Computed values

When CsRb3P2Br10 (Pmm2) (on the lattice of CsRb3P2Cl10) is calculated with DFT-HSE06, the bulk modulus B is 21 GPa.
We ran LDA (VWN) on Cu2Sn3Pb (Pn-3m) (remark: doubtful) and found that its average DOS within approximately ±0.4 eV of the Fermi level is 0.541 states/eV per atom.
When YAu4Hg2 (I4/mmm) is calculated with DFT-PBEsol, the ΔH_f is -0.36 eV per atom.
We ran DFT-HSE06 on InAl4P2As3 (Imm2) (on the lattice of InGa4P2As3) and found that its theoretical band gap E_g is 1.66 eV.
We ran DFT-PBEsol on ZrTiC (R3m) and found that its ΔH_f is -0.67 eV per atom.
When C16H15 (P-1) is calculated with optB88-vdW (remark: doubtful), the electron effective mass m* is 1.99 m0.
We ran BEEF-vdW on Ti2Cu3Ru (Cmmm) and found that its ΔH_f is -0.13 eV per atom.
We ran DFT-r2SCAN on Fr4ZnP2 (R-3m) (on the lattice of Fr4CdP2) and found that its bulk modulus B is 11 GPa.
We ran PET-OMat-S (machine-learned potential) on Ta2Nb2VN5 (P-6m2) and found that its ΔH_f is -1.15 eV per atom.
Measurements on Ba3CoNb2O9 (P-3m1) find a = 5.774, c = 7.085 Å (powder, 295 K, X-ray diffraction). We ran DFT-r2SCAN on barium cobalt niobate (P-3m1) and found that its lattice constant a is 5.765 angstrom, its c is 7.081 angstrom, its ρ is 6.523 g cm⁻³ and its average nearest-neighbor distance is 2.164 angstrom.
When La2Rh3Cd (R-3m) is calculated with DFT-HSE06, the theoretical band gap E_g is 0.00 eV.
We ran DFT-PBEsol on BaCoC2O6 (R-3m) (no spin) and found that its average DOS within approximately ±0.4 eV of the Fermi level is 0.401 states/eV per atom and its total energy with respect to the ferromagnetically initialised solution is 680.1 meV per Co atom.
When Ni5Cu2Au2 (Immm) is calculated with BEEF-vdW, the net magnetic moment μ is 0.19 μB per atom.
We ran PBEsol+DMFT on Y2NiO4 (I4/mmm) and found that its max. long-lived d moment (PM state) is 1.797 μB and its largest instantaneous d-electron local moment is 1.860 μB.
We ran DFT (LDA) on Cs2O8IBr (I-4m2) (remark: doubtful: it includes the strain energy of another functional's geometry) and found that its ΔH_f is -0.69 eV per atom.
We ran DFT-r2SCAN on Al2Se3 (I41md) and found that its harmonic average of the effective mass of holes over crystal directions is 0.629 m0, its modulus of rigidity (Hill average) is 18.07 GPa, its isotropic Young's modulus in the Voigt–Reuss–Hill (VRH) scheme is 44.81 GPa, its elastic stiffness c11 is 73.54 GPa and its elastic stiffness c12 is 12.45 GPa.